Compound  Symmetry  Functional  Result  measured
Cu₄SiCO₆  C2, monoclinic  HSE03  theoretical smallest direct gap 2.816 eV  -
Nb2O5  Pmmn  PET-OMat-S (machine-learned potential)  volume 14.7 Å³/atom  Nb2O5 (C2/c): volume 11.91 Å³/atom (diffraction)